Simulation summary

Ag; LAK; mean atomic volume 19 Å^3/atom [experimental value: volume 17.05 Å³/atom (293 K, diffraction)]
β-Sn; DFT (PBEsol); mean atomic volume 27 Å^3/atom [experimental value: volume 27.06 Å³/atom (298 K, diffraction)]
L10 AuCu, (001) biaxial strain, ε = +1%; rev-vdW-DF2; mean atomic volume 15 Å^3/atom [experimental value: unstrained AuCu (P4/mmm): volume 14.39 Å³/atom (diffraction)]
MnO₃P (C2/m, #12); rev-vdW-DF2; mean atomic volume 12 Å^3/atom
zinc-blende GaSb (F-43m), +1% biaxial strain in the (001) plane; DFT (PBE); mean atomic volume 30 Å^3/atom
LiScN2F2 (P21/c); DFT (PBEsol); mean atomic volume 12 Å^3/atom
W3Ta3PtAg (Pmmm), -1.5% biaxial strain in the (001) plane; EAM (force field) (remark: doubtful: it relaxed to a cell whose proportions differ from the given one's by over 8%); mean atomic volume 17 Å^3/atom
ScInN2 (R-3m); PET-OMAD-S+D3(BJ) (machine-learned potential); mean atomic volume 12 Å^3/atom